Compound & Space group & Case & Theory & Volume per atom [A^3/atom] & measured \\
\hline
Ni2Te2BrCl & Pmm2 & - & r²SCAN+rVV10 & 22.4 & - \\
triclinic gallium chromium oxide Ga$_{2}$Cr$_{3}$O$_{8}$ & P1 & - & r²SCAN+U & 9.8 & - \\
MnBr2 & P-1 & - & r²SCAN+rVV10 & 27.3 & - \\
cubic MgPdCuIn intermetallic & F$\bar{4}$3m & - & r2SCAN meta-GGA & 16.2 & - \\
Zn2Te3O8 & C2/c & - & r2SCAN meta-GGA & 14.8 & volume = 14.82 Å³/atom (diffraction) \\
orthorhombic NiFeO$_{2}$(OH)$_{2}$ & Fdd2 & - & r²SCAN+U & 7.9 & - \\
OsBe2 & P-62m & no spin & DFT (PBE) & 11.0 & - \\
hexagonal cerium rhodium boride CeRh$_{3}$B$_{2}$ & P6/mmm & - & r2SCAN meta-GGA & 13.3 & volume = 13.46 Å³/atom (diffraction) \\
monoclinic lithium iron oxide Li$_{5}$Fe$_{3}$O$_{8}$ & P2/m & - & PBE+U & 9.0 & - \\
orthorhombic lithium niobium nitride LiNbN$_{2}$ & Fdd2 & - & r²SCAN+rVV10 & 10.1 & - \\
tetragonal Pt$_{2}$GaI$_{5}$Cl$_{2}$ & I4$_{1}$ & - & r²SCAN+D4 & 36.6 & - \\
orthorhombic vanadium nickel phosphide VNiP & Pnma & - & r2SCAN meta-GGA & 11.7 & - \\